First-principles data

an estimate of Ce³⁺'s light (PBEsol ΔSCF and a learned potential's force constants, scaled to measurement) run on CaLaAlSiN4 in P21 finished: estimated Ce³⁺ 5d–4f photoluminescence (PL) energy = 2.11 eV
an estimate of Ce³⁺'s light (r2SCAN+U ΔSCF and a learned potential's force constants, scaled to measurement) run on monoclinic Li2Ca3Mg2Al2N6 in P2_1/c, no. 14 finished: estimated Ce³⁺ 5d–4f photoluminescence (PL) energy = 1.43 eV
an estimate of Ce³⁺'s light (r2SCAN+U ΔSCF and a learned potential's force constants, scaled to measurement) run on BaLuGaO2Se2 in Pnma finished: estimated Ce³⁺ 5d–4f photoluminescence (PL) energy = 1.73 eV
an estimate of Ce³⁺'s light (r2SCAN+U ΔSCF and a learned potential's force constants, scaled to measurement) run on Sr3SiO5 in P4/ncc finished: estimated Ce³⁺ 5d–4f photoluminescence (PL) energy = 2.57 eV
an estimate of Ce³⁺'s light (r2SCAN+U ΔSCF and a learned potential's force constants, scaled to measurement) run on monoclinic Li4Ba3Si2N6 in C2/m, no. 12 finished: estimated Ce³⁺ 5d–4f photoluminescence (PL) energy = 1.83 eV
an estimate of Ce³⁺'s light (r2SCAN+U ΔSCF and a learned potential's force constants, scaled to measurement) run on orthorhombic Sr2Al2O5 in Ima2, no. 46 finished: estimated Ce³⁺ 5d–4f photoluminescence (PL) energy = 2.65 eV
an estimate of Ce³⁺'s light (r2SCAN+U ΔSCF and a learned potential's force constants, scaled to measurement) run on Ba2HfO4 in I4/mmm finished: estimated Ce³⁺ 5d–4f photoluminescence (PL) energy = 3.17 eV
an estimate of Ce³⁺'s light (r2SCAN+U ΔSCF and a learned potential's force constants, scaled to measurement) run on NaBa4Y3H6O6 in P21/c finished: estimated Ce³⁺ 5d–4f photoluminescence (PL) energy = 1.01 eV
an estimate of Ce³⁺'s light (r2SCAN+U ΔSCF and a learned potential's force constants, scaled to measurement) run on triclinic Li3SrAlO4 in P-1, no. 2 finished: estimated Ce³⁺ 5d–4f photoluminescence (PL) energy = 2.66 eV
an estimate of Ce³⁺'s light (PBEsol ΔSCF and a learned potential's force constants, scaled to measurement) run on cubic GdAlO3 in Ia-3, no. 206 finished: estimated Ce³⁺ 5d–4f photoluminescence (PL) energy = 2.43 eV
an estimate of Ce³⁺'s light (r2SCAN+U ΔSCF and a learned potential's force constants, scaled to measurement) run on orthorhombic LaAlBr6 in Pnna, no. 52 finished: estimated Ce³⁺ 5d–4f photoluminescence (PL) energy = 3.39 eV
an estimate of Ce³⁺'s light (PBEsol ΔSCF and a learned potential's force constants, scaled to measurement) run on monoclinic Cs2BaSrI6 in P2_1/c, no. 14 finished: estimated Ce³⁺ 5d–4f photoluminescence (PL) energy = 3.28 eV
an estimate of Ce³⁺'s light (PBEsol ΔSCF and a learned potential's force constants, scaled to measurement) run on orthorhombic KGd3O2NI3 in Fmmm, no. 69 finished: estimated Ce³⁺ 5d–4f photoluminescence (PL) energy = 2.14 eV
an estimate of Ce³⁺'s light (r2SCAN+U ΔSCF and a learned potential's force constants, scaled to measurement) run on tetragonal Cs2NaGdHF5 in I4mm, no. 107 finished: estimated Ce³⁺ 5d–4f photoluminescence (PL) energy = 3.11 eV
an estimate of Ce³⁺'s light (r2SCAN+U ΔSCF and a learned potential's force constants, scaled to measurement) run on orthorhombic LaLu(BO3)2 in Pmc2_1, no. 26 finished: estimated Ce³⁺ 5d–4f photoluminescence (PL) energy = 3.51 eV
an estimate of Ce³⁺'s light (r2SCAN+U ΔSCF and a learned potential's force constants, scaled to measurement) run on triclinic LaMgBePN4 in P1, no. 1 finished: estimated Ce³⁺ 5d–4f photoluminescence (PL) energy = 1.84 eV
an estimate of Ce³⁺'s light (r2SCAN+U ΔSCF and a learned potential's force constants, scaled to measurement) run on LiSr2Mg2ScN4 in P21/m finished: estimated Ce³⁺ 5d–4f photoluminescence (PL) energy = 1.54 eV
an estimate of Ce³⁺'s light (r2SCAN+U ΔSCF and a learned potential's force constants, scaled to measurement) run on rhombohedral Ca3SiO5 finished: estimated Ce³⁺ 5d–4f photoluminescence (PL) energy = 2.50 eV
an estimate of Ce³⁺'s light (r2SCAN+U ΔSCF and a learned potential's force constants, scaled to measurement) run on CaLuAlO4 in Pnma, site: Lu finished: estimated Ce³⁺ 5d–4f photoluminescence (PL) energy = 2.65 eV
an estimate of Ce³⁺'s light (r2SCAN+U ΔSCF and a learned potential's force constants, scaled to measurement) run on LaMg2PN4 in P3121 finished: estimated Ce³⁺ 5d–4f photoluminescence (PL) energy = 2.26 eV
an estimate of Ce³⁺'s light (r2SCAN+U ΔSCF and a learned potential's force constants, scaled to measurement) run on cubic Sr3Lu2Si3O12 in Ia-3d, no. 230, site: Sr finished: estimated Ce³⁺ 5d–4f photoluminescence (PL) energy = 2.26 eV
an estimate of Ce³⁺'s light (r2SCAN+U ΔSCF and a learned potential's force constants, scaled to measurement) run on rhombohedral Rb2Y3BO4N2 in R-3m, no. 166 finished: estimated Ce³⁺ 5d–4f photoluminescence (PL) energy = 1.88 eV
an estimate of Ce³⁺'s light (r2SCAN+U ΔSCF and a learned potential's force constants, scaled to measurement) run on hexagonal Rb3GdSc2O6 in P6_3/mcm, no. 193 finished: estimated Ce³⁺ 5d–4f photoluminescence (PL) energy = 1.71 eV
an estimate of Ce³⁺'s light (r2SCAN+U ΔSCF and a learned potential's force constants, scaled to measurement) run on tetragonal CsYH4 in P4/mbm, no. 127 (remark: in a strongly distorted host) finished: estimated Ce³⁺ 5d–4f photoluminescence (PL) energy = 1.99 eV